Q: What does r2SCAN give for LaCoSi [P4/nmm]?
A: The cell volume per atom is 20.1 Å³ per atom.

Q: What does rev-vdW-DF2 give for VSe5 [Cmcm] (ferromagnetic order) (remark: doubtful)?
A: The near-Fermi-level density of states (DOS, window half-width ≈ 0.4 eV) is 0.306 states/eV per atom.

Q: What does PET-MAD-S 1.6 (machine-learned potential) give for Hf2Au4Cd3 [P-3m1]?
A: The elastic stiffness constant C44 is 24.72 GPa, the Hill-averaged Poisson ratio is 0.387, the polycrystalline longitudinal sound velocity is 3.199 km s⁻¹, the transverse elastic wave velocity in the polycrystal is 1.374 km s⁻¹ and the θD from the mean sound velocity is 173.0 K.

Task: estimate the PET-OMAD-S (machine-learned potential) result for PbN3I [P21/m].
Answer: cell volume per atom 19.8 Å³ per atom

Task: estimate the r2SCAN result for Co5RuCu [I4mm] (remark: doubtful: it includes the strain energy of another functional's geometry).
Answer: E_form 0.14 eV/atom

Q: What does r2SCAN+D3(BJ) give for C14H4Cl6N4 [P-1] (remark: doubtful)?
A: The effective mass of electrons is 4.73 mₑ.

Task: estimate the r2SCAN result for Mn2IrCo2PtAl2 [P-4m2].
Answer: near-Fermi-level density of states (DOS, window half-width ≈ 0.2 eV) 0.340 states/eV per atom, spin polarization P close to the Fermi level 48.18 %, modulus of rigidity (Hill average) 95.25 GPa, aggregate Young's modulus Y (VRH) 245.2 GPa, elastic stiffness constant C11 348.2 GPa and elastic stiffness constant C12 73.13 GPa

Task: estimate the OFR2 result for Ni3In [I4/mmm].
Answer: calculated band gap Eg 0.00 eV
Measurements on Ni3In (P63/mmc) find a band gap of 0 eV (a metal, no gap).